Simulation summary

Task: estimate the GGA-PBEsol result for AgCuAl$_2$Te$_4$ (I-4) ((100) plane strained biaxially by +3%) (remark: doubtful).
Answer: ε$_s$ 11.8

Q: What does GGA-PBEsol give for Bi$_{12}$SnO$_{20}$ (I23)?
A: The ε$_s$ is 34.4.

Task: estimate the r²SCAN result for Li$_5$PSe (P4/mmm).
Answer: ε$_s$ 17.2

Q: What does r²SCAN give for HgGa$_2$S$_2$Se$_2$ (C2)?
A: The ε$_s$ is 12.0.

Task: estimate the r²SCAN+D3(BJ) result for ZnGa$_2$ZrN$_4$ (I-4).
Answer: ε$_s$ 11.7

Task: estimate the GGA-PBEsol result for Cd2MgHg2ZnS6 (Cm) (remark: doubtful).
Answer: ε$_s$ 11.5

Q: What does GGA-PBEsol give for LiNb3O8 (C2/c)?
A: The ε$_s$ is 31.6.
When LiNb3O8 (P21/c) is measured, the static permittivity is 34 (ceramic, at microwave frequency).

Q: What does GGA-PBEsol give for Sr$_2$Ga$_2$Al$_2$TeS$_7$ (Cm) (-1.2% uniaxial deformation along [100])?
A: The ε$_s$ is 9.9.

Q: What does r²SCAN give for SnCd$_4$Se$_5$ (I-4)?
A: The ε$_s$ is 12.1.

Task: estimate the r²SCAN result for K$_2$BaSrI$_6$ (R3).
Answer: ε$_s$ 5.7

Q: What does GGA-PBEsol give for InGaS$_2$ (Pmn2$_1$) (remark: doubtful: it relaxed to a cell whose proportions differ from the given one's by over 8%)?
A: The ε$_s$ is 17.3.

Task: estimate the GGA-PBEsol result for carbon dioxide (C2) ((001) plane strained biaxially by -3%).
Answer: ε$_s$ 5.4
Experiment gives unstrained CO2 (Pa-3) a static permittivity of 2.12 (polycrystal, 96% dense, time-domain reflectometry).

Q: What does GGA-PBEsol give for CaIn2TiO6 (R3) (at 6 GPa)?
A: The ε$_s$ is 16.4.

Q: What does r²SCAN give for rutile GeO2 (P42/mnm) (+3% shear strain between [001] and [110])?
A: The ε$_s$ is 12.9.
In the lab, unstrained GeO2 (P42/mnm) shows a static permittivity of 14.5 (single crystal, in the basal plane, infrared reflectance).

Task: estimate the r²SCAN+D3(BJ)-ATM result for ScAuO$_2$ (P6$_3$/mmc).
Answer: ε$_s$ 13.4

Q: What does GGA-PBEsol give for YAuS2 (C2/m)?
A: The ε$_s$ is 10.9.